Computed values

compound & symmetry & case & functional & result & experiment \\
\hline
3C-SiC & F-43m, cubic & - & PBE & V/N 10.5 A^3/atom & volume = 10.35 Å³/atom (diffraction) \\
PdAg3 & I4/mmm & +3% uniaxial strain along [001] & PET-OMat-S (machine-learned potential) & lowest zone-center optical phonon frequency (negative if imaginary) 108.1 cm⁻¹ & - \\